First-principles data

- K$_2$RhH$_2$F$_8$ in P2$_1$/c, no. 14: DFT-r2SCAN volume 14.0 Å³ per atom
- Y$_8$AsTe$_3$S$_3$ in R$\bar{3}$m, no. 166: r2SCAN+rVV10 volume 26.0 Å³ per atom
- PbMgCdCl$_6$ in P$\bar{3}$1c, no. 163: r2SCAN+rVV10 volume 25.8 Å³ per atom
- Sc$_3$Ag$_2$Zn$_7$ in R$\bar{3}$m, no. 166: DFT-r2SCAN volume 16.7 Å³ per atom
- La$_2$Pd$_2$Ga$_3$ in C2/m, no. 12: DFT-r2SCAN volume 20.8 Å³ per atom
- AcRuTlH$_6$ in P3m1, no. 156: DFT-r2SCAN volume 11.7 Å³ per atom
- tricopper germanide (Cu$_3$Ge) in Pm$\bar{3}$m, no. 221: DFT-r2SCAN volume 12.4 Å³ per atom
- WPd2Ag in P4/mmm: DFT-r2SCAN volume 15.5 Å³ per atom
- RbBa$_4$Sb$_3$O in I4/mcm, no. 140: r2SCAN+rVV10 volume 36.7 Å³ per atom
- RbFeInF$_6$ in C2, no. 5: r2SCAN+U volume 18.1 Å³ per atom
- Rb$_2$CdBr$_3$Cl in Immm, no. 71: r2SCAN+rVV10 volume 34.1 Å³ per atom
- Sc$_2$ZrPd$_3$ in P4/mmm, no. 123: DFT-r2SCAN volume 18.1 Å³ per atom
- LaAuAs in P6$_3$/mmc, no. 194: DFT-r2SCAN volume 24.1 Å³ per atom
- C$_{10}$H$_{10}$Cl$_2$N$_6$O$_2$Zn in P2$_1$/m, no. 11: r2SCAN+rVV10 volume 10.6 Å³ per atom
- Os$_2$B$_3$ in P6$_3$/mmc, no. 194: DFT-r2SCAN volume 9.6 Å³ per atom
- KMoF$_4$ in P$\bar{1}$, no. 2: r2SCAN+U volume 16.2 Å³ per atom
- LaAgAu4Ga2 in R-3m: DFT-r2SCAN volume 20.1 Å³ per atom
- C$_4$H$_6$O$_6$Zn in P2$_1$/c, no. 14: r2SCAN+rVV10 volume 8.7 Å³ per atom; vs measured: volume = 9.06 Å³/atom (298 K, diffraction)
- Ni$_9$Al$_2$Te in P4/mmm, no. 123: DFT-r2SCAN volume 11.6 Å³ per atom
- SrGeS$_2$ in C2/m, no. 12: r2SCAN+rVV10 volume 28.4 Å³ per atom
- SrFe$_5$P$_3$ in Cmcm, no. 63: DFT-r2SCAN volume 14.5 Å³ per atom
- C14H15ClN2O in P-1: r2SCAN+rVV10 volume 9.1 Å³ per atom
- La2AgSn3 in Fmmm: DFT-r2SCAN volume 28.5 Å³ per atom
- orthorhombic ZnCeRbS3 in Cmcm: r2SCAN+rVV10 volume 27.0 Å³ per atom
- Sr$_8$Bi$_5$Se in I$\bar{4}$, no. 82: r2SCAN+rVV10 volume 35.7 Å³ per atom
- Sc3Rh2IrSn3 in P-62m: DFT-r2SCAN volume 18.9 Å³ per atom
- TlCoCrSe$_3$ in P2$_1$/m, no. 11: DFT-r2SCAN volume 23.9 Å³ per atom
- CrSn$_2$Se$_4$ in Pbam, no. 55: DFT-r2SCAN volume 25.6 Å³ per atom
- ordered K$_{1.5}$Li$_{0.5}$Se in Ibam, no. 72: r2SCAN+rVV10 volume 30.1 Å³ per atom
- Zr$_3$NbBi in C2/m, no. 12: DFT-r2SCAN volume 22.9 Å³ per atom
- Cs$_4$MnS$_4$ in P4$_2$/nmc, no. 137: r2SCAN+rVV10 volume 35.3 Å³ per atom
- Ag3HfF8 in Pm-3m: DFT-r2SCAN volume 13.4 Å³ per atom